{"compound": "orthorhombic O₇Si₂SrTi", "space_group": "Cmcm, No. 63", "system": "Mo substituting for Ti, site fraction 1/4", "method": "DSH", "remark": "doubtful", "calculated largest energy gap near the Fermi level [eV]": 4.886}
{"compound": "wurtzite-derived GeMgN₂", "system": "Si substituting for N (site 2 of 2), site fraction 1/16", "measured": "GeMgN2 (Pna21): band gap = 4.28 eV (film, optical transmittance)", "method": "DD-r2SCANH", "calculated largest energy gap near the Fermi level [eV]": 2.323, "calculated HOMO-LUMO energy gap ΔE_HL [eV]": 2.323, "net spin magnetic moment per cell [μB]": 1, "maximum site-projected spin moment [μB]": 0.291}
{"compound": "orthorhombic ordered HfGe₀.₅Si₀.₅O₄", "space_group": "Cmmm, No. 65", "system": "neutral O-site vacancy (next to 1 Ge, 1 Hf and 1 Si), 24-atom supercell", "method": "HSE06 hybrid DFT", "calculated largest energy gap near the Fermi level [eV]": 2.901, "calculated HOMO-LUMO energy gap ΔE_HL [eV]": 2.901}
{"compound": "trigonal InSb", "space_group": "P3m1, No. 156", "measured": "InSb (F-43m): band gap = 0.17 eV (298 K, direct)", "method": "HSE06 hybrid DFT", "calculated largest energy gap near the Fermi level [eV]": 0.334, "calculated HOMO-LUMO energy gap ΔE_HL [eV]": 0.334}
{"compound": "orthorhombic Al₇As₄Sb₃", "space_group": "Imm2, No. 44", "measured": "Al7As4Sb3 (alloy, F-43m): band gap = 1.64 eV (film, photocurrent spectrum)", "method": "DFT (PBEsol)", "calculated largest energy gap near the Fermi level [eV]": 0.724, "calculated HOMO-LUMO energy gap ΔE_HL [eV]": 0.724}
{"compound": "rhombohedral I₃IrTe₆", "space_group": "R3̄c, No. 167", "system": "Pt substituting for Ir, site fraction 1/4", "method": "rSCAN", "calculated largest energy gap near the Fermi level [eV]": 0.977, "calculated HOMO-LUMO energy gap ΔE_HL [eV]": 0.000}
{"compound": "monoclinic Br₂ClY", "space_group": "C2/m, No. 12", "system": "Se substituting for Br, site fraction 1/16", "method": "GW (G0W0@r2SCAN)", "remark": "doubtful", "calculated largest energy gap near the Fermi level [eV]": 3.120}
{"compound": "YScO4", "space_group": "Cm", "system": "Ti substituting for Y, 12.5% Ti", "method": "HSE06 hybrid DFT", "calculated largest energy gap near the Fermi level [eV]": 1.841, "calculated HOMO-LUMO energy gap ΔE_HL [eV]": 0.000, "net spin magnetic moment per cell [μB]": 1, "maximum site-projected spin moment [μB]": 0.226}